Calculated properties

Crystal	Space group	System	Theory	Remark	Result	experimental value
stishovite (silicon dioxide)	P42/mnm	-	HSE06@PBE	-	theoretical electronic band gap 7.98 eV	optical gap = 8.75 eV (single crystal, 290 K, optical absorption threshold)
NiTiSi	F-43m	-	r2SCAN	-	min. optical phonon freq. at Γ (imag. as negative) 302.1 cm^-1	-
SnCoRu2	P42/mmc	-	PBE	-	net magnetization 0.63 μB/atom	-
Ru8GeSi7	R3	-	SevenNet-l3i5 (machine-learned potential)	-	min. optical phonon freq. at Γ (imag. as negative) 80.36 cm^-1	-
SnC7	P-43m	on the lattice of GeC7	PBE+D3(BJ)	-	hole effective mass (harmonic mean over directions) 0.378 mₑ	-
Al2BiLaO6	R32	+1.5% biaxial strain in the (0001) plane	PBE	-	volume 11.4 Å³/atom	-
CuPF4	R-3m	-	PBE	-	formation enthalpy -1.30 eV per atom	-
Sn2GeTe3	P-3m1	+2% biaxial strain in the (11-20) plane	PBEsol	-	strain component in the direction normal to (11-20) -1.315 %	-
ordered CaZr0.5Ti0.5O3	Amm2	-	MACE-MPA-0 (machine-learned potential)	without LO-TO splitting	maximum zone-center phonon frequency (no LO-TO splitting) 787 cm^-1	-
AlSb	F-43m	-	r2SCAN+D3(BJ)	-	volume 29.0 Å³/atom	volume = 28.86 Å³/atom (diffraction)
PbSi3	P-4m2	on the lattice of SnSi3	PBE	-	theoretical electronic band gap 0.00 eV	-
ordered Cd0.5Zn0.5S	P3m1	+4.5% biaxial strain in the (11-20) plane	PBEsol	-	volume 23.0 Å³/atom	-
Mo3ZrN4	P-3m1	-	rev-vdW-DF2	-	density of states within about 0.2 eV of the Fermi energy 0.395 states/eV per atom	-
TiSi	Cmmm	+1.5% biaxial strain in the (001) plane	r2SCAN	-	volume 14.6 Å³/atom	-
WV2RuO10	Pmn21	+2% biaxial strain in the (001) plane	r2SCAN	-	length of lattice vector a 5.578 Å; cell parameter along the b axis 11.88 Å; unit cell dimension c 6.617 Å; ρ 4.141 g/cc; average nearest-neighbor distance 1.758 Å; distance from ruthenium to the closest atom in its first coordination shell 1.761 Å	-
zinc(II) sulfide	P63mc	+1.5% biaxial strain in the (0001) plane	PBEsol	-	electron effective mass 0.16 mₑ	unstrained ZnS (phase not stated): electron mass = 0.28 m_e (at Γ)
NiCrF4	Cmmm	-	PET-OMat-S (machine-learned potential)	not the ground state	volume 12.4 Å³/atom	-
lead monoxide	Pmn21	+0.75% biaxial strain in the (010) plane	r2SCAN+rVV10	-	volume 18.9 Å³/atom	unstrained PbO (P4/nmm): volume = 19.65 Å³/atom (30 K, diffraction)
ordered Ga0.5Al0.5BN2	Amm2	-	SevenNet-l3i5+D3(BJ) (machine-learned potential)	-	volume 8.2 Å³/atom	-
SnGeSi2O8	Cmmm	+1.6% biaxial strain in the (001) plane	HSE03	-	theoretical electronic band gap 3.54 eV	-
Cd4CuAs3	P-6m2	-	PBEsol	-	density of states within about 0.2 eV of the Fermi energy 0.323 states/eV per atom	-
ZnCdW2O8	P2	-1.6% uniaxial strain along [100]	SevenNet-l3i5 (machine-learned potential)	-	strain energy 1.147 meV per atom; uniaxial stress σ (positive in tension) -1.825 GPa	-
LaZnSb2	P4/nmm	-	PBEsol	-	volume 25.1 Å³/atom	-
LiInO	P4/mmm	at 10 GPa	PBE	-	density of states within about 0.2 eV of the Fermi energy 0.125 states/eV per atom	-
ReMgSr2O6	Fm-3m	-	r2SCAN	-	density of states within about 0.2 eV of the Fermi energy 0.334 states/eV per atom; spin polarization around the Fermi energy 99.61 %; largest local spin magnetic moment μ_spin 0.475 μ_B	-
SnPb3S4	P4/mmm	-	LDA	-	volume 24.2 Å³/atom	-
In2Ca3N4	C2/c	-	GLLB-SC	-	theoretical lowest direct bandgap 2.079 eV	-
ω-titanium	-	+0.8% biaxial strain in the (11-20) plane	EAM (force field)	-	min. optical phonon freq. at Γ (imag. as negative) -86.17 cm^-1	-
NbTiCrN3	P3m1	-3% biaxial strain in the (0001) plane	PET-OMat-S (machine-learned potential)	-	strain energy 21.78 meV per atom; mean biaxial stress (tension positive) -11.87 GPa	-
wurtzite aluminium arsenide	-	-	PBE+D3	-	Hill-averaged shear modulus GH 38.78 GPa; Young's modulus (Voigt–Reuss–Hill average) 98.39 GPa; elastic stiffness constant C11 127.3 GPa; elastic stiffness constant C12 48.78 GPa; elastic stiffness constant C13 33.65 GPa	AlAs (F-43m): shear modulus = 44 GPa, Young's modulus = 116 GPa
PbHg	R-3m	on the lattice of HgIn	LDA	-	density of states within about 0.2 eV of the Fermi energy 0.362 states/eV per atom; average band velocity magnitude at EF 15.48 10⁵ m/s	-
ordered Si0.0625Ge0.9375	P3m1	-1% biaxial strain in the (0001) plane	PBEsol	-	strain component in the direction normal to (0001) 0.347 %	-